[r2SCAN+SOC] WV₄ (space group P-1): density of states within about 0.4 eV of the Fermi level = 1.326 states/eV per atom
[LDA] TiMo₅ (space group P-3m1) (remark: doubtful): density of states within about 0.2 eV of the Fermi level = 0.517 states/eV per atom
[PET-OMAD-S (machine-learned potential)] MoGaSb (space group I4mm): lowest optical phonon at the zone centre (negative if imaginary) = 165.4 cm⁻¹
[PET-MAD-S 1.6+D3(BJ) (machine-learned potential)] CsSiSe3 (space group P-1): shear modulus (Hill average) = 7.84 GPa, Young's modulus (Hill average) = 20.21 GPa, Poisson's ratio (Hill average) = 0.289, longitudinal speed of sound in a polycrystal = 2.524 km/s, transverse speed of sound in a polycrystal = 1.374 km/s, elastic Debye temperature = 144.0 K
[HSE06] MnCoZn4 (space group P4/mmm), -3% uniaxial strain along [100] (remark: without LO-TO splitting): highest zone-center phonon = 218 cm-1
[r²SCAN] Zr₂As (space group I4/mmm), [001] axis strained uniaxially by -1%: volume = 19.6 Å³/atom
[PBEsol] lithium zinc nitride (LiZnN) (space group R3m): volume = 11.6 Å³/atom [observed: LiZnN (F-43m): volume = 9.67 Å³/atom (diffraction)]
[r²SCAN] ordered CuIn₀.₅Ga₀.₅S₂ (space group I-42m): hole mass (harmonic mean over directions) = 0.358 m_e